Computed values

When KGeI3 [Pm-3m] is calculated with LDA, the volume is 38 Å³/atom. When LiSr₃NbO₆ [R3̄c] is calculated with r2SCAN+D3(BJ), the volume is 14 Å³/atom. When β-Ta₂N is calculated with PBE, the volume is 13 Å³/atom. We ran r2SCAN on Hf₆O [P3̄1c] and found that its volume is 19 Å³/atom. We ran EAM (force field) on Pt₂CuAl [P4/mmm] ([110] axis strained uniaxially by -1.5%) (remark: doubtful: it relaxed to a cell whose proportions differ from the given one's by over 8%) and found that its volume is 14 Å³/atom. We ran r2SCAN on RuNiGe2 [Pmn21] (-1% biaxial strain in the (010) plane) and found that its volume is 14 Å³/atom. We ran PBEsol on SiO2 [I41/amd] and found that its volume is 9 Å³/atom. In experiments on SiO2 (P3221), the volume is 12.58 Å³/atom (298 K, diffraction). When ZrS₂ [Fm3̄m] is calculated with PBE, the volume is 20 Å³/atom. When WS₂ [P6₃/mmc] ((0001) in-plane biaxial strain of -2.4%) is calculated with LDA, the volume is 17 Å³/atom. In experiments on unstrained WS2 (P63/mmc), the volume is 17.68 Å³/atom (diffraction). When Li₂FeNiF₆ [P1̄] is calculated with PBE+U, the volume is 11 Å³/atom. We ran rigid-ion Morse (force field) on Ca2Zn3O5 [Immm] (at 4 GPa) and found that its volume is 11 Å³/atom. When α-MoSi₂ [I4/mmm] (under 12 GPa pressure) is calculated with LAK, the volume is 13 Å³/atom. In the lab, MoSi2 (I4/mmm) at ambient pressure shows a volume of 13.42 Å³/atom (diffraction). When Li [Fm-3m] is calculated with PET-MAD-S 1.6 (machine-learned potential), the volume is 21 Å³/atom. Experiment gives it a volume of 21.35 Å³/atom (diffraction). We ran PBEsol on CrTiMoN₃ [P3m1] (remark: doubtful) and found that its volume is 9 Å³/atom. When rutile NbO₂ is calculated with LDA, the volume is 11 Å³/atom. Experimentally, NbO2 (I41/a) has a volume of 11.68 Å³/atom (diffraction). We ran PET-OMat-S (machine-learned potential) on GaAl₃Sb₂As₂ [Pm] and found that its volume is 27 Å³/atom. We ran r2SCAN+rVV10 on 1T-PtSe₂ [P3̄m1] ([11̄00] axis strained uniaxially by -3%) (remark: doubtful: it relaxed to a cell whose proportions differ from the given one's by over 8%) and found that its volume is 21 Å³/atom. In the lab, unstrained PtSe2 (P-3m1) shows a volume of 20.18 Å³/atom (diffraction). When CaMg₂Sb₂ [P3̄m1] ([112̄0] axis strained uniaxially by -1%) is calculated with PET-OMAD-S+D3(BJ) (machine-learned potential), the volume is 26 Å³/atom. In experiments on unstrained CaMg2Sb2 (P-3m1), the volume is 28.51 Å³/atom (diffraction). We ran SevenNet-l3i5 (machine-learned potential) on MgZnGe₂O₆ [R3] and found that its volume is 10 Å³/atom. When Pb₂ZnSeTe₂ [P3m1] (under 3 GPa pressure) is calculated with PBE, the volume is 29 Å³/atom. When Sn₃GeO₈ [P3m1] is calculated with MACE-MPA-0 (machine-learned potential), the volume is 28 Å³/atom. We ran PBE on PbMgCdSn₂S₅ [Amm2] and found that its volume is 24 Å³/atom. We ran PBE on Ni₁₂AsP₂ [Pm] and found that its volume is 11 Å³/atom. We ran PBEsol on CoNiTi₂O₆ [R3] and found that its volume is 10 Å³/atom. We ran vdW-DF on alpha-Bi and found that its volume is 41 Å³/atom. In the lab, it shows a volume of 34.99 Å³/atom (4 K, diffraction). When CuCo₂AlO₄ [C2/m] ((001) in-plane biaxial strain of +2%) is calculated with PET-OMat-S (machine-learned potential), the volume is 10 Å³/atom. We ran PET-MAD-S 1.6 (machine-learned potential) on LiAuSb [F-43m] (-1.5% uniaxial strain along [110]) and found that its volume is 22 Å³/atom. We ran PBE on InBN₂ [R3m] and found that its volume is 11 Å³/atom. When RuZrMo₄N₆ [P3m1] is calculated with MACE-MPA-0 (machine-learned potential), the volume is 10 Å³/atom. We ran PBE on cubic perovskite LaAlO₃ ([111] axis strained uniaxially by -3%) and found that its volume is 11 Å³/atom. Experiment gives unstrained LaAlO3 (Pm-3m) a volume of 11.11 Å³/atom (diffraction). We ran BLYP on TiOHCl [Pmm2] and found that its volume is 14 Å³/atom. When BaPbTi₂O₆ [Amm2] is calculated with PET-OMat-S (machine-learned potential), the volume is 13 Å³/atom.